First-principles data

Calculations on Mo_Ti (site 1 of 7) in Ti13Nb3 in Amm2, No. 38 (1 in 26) with r2SCAN meta-GGA yield a unit-cell edge length a of 6.524 Å, a lattice parameter b of 8.980 Å, a unit-cell edge length c of 9.443 Å, a ⟨dNN⟩ (dopant site, 10-fold coordination) of 2.827 Å and a volume change per atom of -0.803 %.

Calculations on Pd3AuIn in Cmcm with PET-OMat-S (machine-learned potential) yield a B0 of 127 GPa.

With SG4, we obtain for La2SbTe3 in P4/nmm (remark: doubtful) a DOS near EF (about ±0.4 eV) of 0.265 states/eV per atom.

With DFT (PBEsol), we obtain for neutral H_i in Ti2Au in I4/mmm, No. 139 (27-atom cell, Ti-rich) a defect formation enthalpy ΔHf of -0.57 eV.

Calculations on AgMnSe2 in P-3m1, No. 164 with SevenNet-0 (machine-learned potential) yield a wavenumber of the lowest-lying optical phonon at the Brillouin zone centre (negative if imaginary) of 51.02 cm⁻¹.

Calculations on Nb_Ge in orthorhombic GeSe (6.25% Nb) with r2SCAN0 yield a theoretical maximum bandgap in the neighbourhood of the Fermi energy of 1.758 eV, a theoretical energy of the lowest unoccupied state relative to the highest occupied state of 1.758 eV, a total magnetic moment per cell of 3 μ_B and a highest spin moment of any atom of 1.976 μ_B. As measured, undoped GeSe (Pnma) has a band gap of 1.2 eV (optical).

With HSE06+D3(BJ), we obtain for Cd_Ga in GaS in R-3m, No. 166 (1 in 14) a theoretical maximum bandgap in the neighbourhood of the Fermi energy of 2.092 eV and a theoretical energy of the lowest unoccupied state relative to the highest occupied state of 0.000 eV. Experimentally, GaS (3-layer polytype, R-3m) has a band gap of 2.55 eV (film, room-temperature photoluminescence).

Calculations on a neutral Ge-on-Sn antisite (next to 2 Ge and 2 Si) in SnGe2Si4 in Imm2 (28-atom cell) with HISS yield a theoretical maximum bandgap in the neighbourhood of the Fermi energy of 1.003 eV and a theoretical energy of the lowest unoccupied state relative to the highest occupied state of 1.003 eV.

With r2SCAN meta-GGA, we obtain for MnRuBi3P in Pm, No. 6 (remark: not the ground state) a formation energy of 0.03 eV/atom.

With r2SCAN meta-GGA, we obtain for a neutral Fe-on-Co antisite in FeCoSi in P-62m (27-atom cell) a DOS near EF (about ±0.4 eV) of 0.497 states/eV per atom, a spin polarization near EF of -57.74 %, a total magnetic moment per cell of 28.91 μ_B and a highest spin moment of any atom of 2.674 μ_B.

Calculations on Cd6S5Se in P1, No. 1 with PBEsol0 yield a theoretical maximum bandgap in the neighbourhood of the Fermi energy of 2.558 eV and a theoretical energy of the lowest unoccupied state relative to the highest occupied state of 2.558 eV.

With HSE03, we obtain for the (11-20) face of Pb4SSe2Te in R3m, No. 160 (10.8 Å film) a theoretical minimum direct energy gap of 1.231 eV.

Calculations on the (100) face of CdAs2 in P4_12_12, No. 92 (8.4 Å film) with mTASK yield an ionization potential of 4.27 eV.

With r2SCAN meta-GGA, we obtain for AgAlO2 in Pna21 a unit-cell edge length a of 5.393 Å, a lattice parameter b of 6.970 Å and a unit-cell edge length c of 5.418 Å. When AgAlO2 (Pna21) is measured, a = 5.431, b = 6.98, c = 5.375 Å (diffraction, on the paper's own axes).

With PBEsol+SOC, we obtain for the (111) surface of L12 Pt3In in Pm-3m (6.9 Å film) a theoretical VBM–CBM gap of 0.00 eV. Experimentally, bulk Pt3In (Cu3Au type, Pm-3m) has a band gap of 0 eV (a metal, no gap).

With r2SCAN meta-GGA, we obtain for LaRhNiAl2 in P4/nmm a unit-cell edge length a of 4.296 Å, a unit-cell edge length c of 9.839 Å, a density of 6.481 g/cm3, an average nearest-neighbor distance ⟨dNN⟩ of 2.620 Å and a minimum interatomic distance of 2.462 Å.

With DFT (PBEsol), we obtain for the (100) surface of FePd3 in I4/mmm (3.8 Å film) a magnetization M of 1.10 μB per atom.

Calculations on the (110) surface of Pt2Ag3 in P42/m (8.9 Å film) with vdW-DF3-opt1 yield a work function φ of 5.01 eV.

With r2SCAN+rVV10, we obtain for Ba_Cs in CsK2CoO2 in I4/mmm, No. 139 (1 in 5) a substitution energy of 0.61 eV.

With PET-OMat-S (machine-learned potential), we obtain for Co7Ni in Fm-3m, No. 225 a B0 of 170 GPa.

With DFT (PBEsol), we obtain for the (100) face of LuCuAs2 in P4/nmm, No. 129 (3.8 Å film) a γ_surf of 1.17 J/m2.

With HSE06 hybrid DFT, we obtain for Sb substituting for Pb in PbSe2 in I4/mcm (1 in 8) a theoretical energy of the lowest unoccupied state relative to the highest occupied state of 0.000 eV.

Calculations on the (010) surface of Sr2ZnAl3 in Cm (11.7 Å film) with r2SCAN+D3(BJ) yield a work function φ of 3.29 eV.

Calculations on Zr3TiB2 in Cm, No. 8 with rSCAN (remark: doubtful: it includes the strain energy of another functional's geometry) yield a formation energy of -0.47 eV/atom.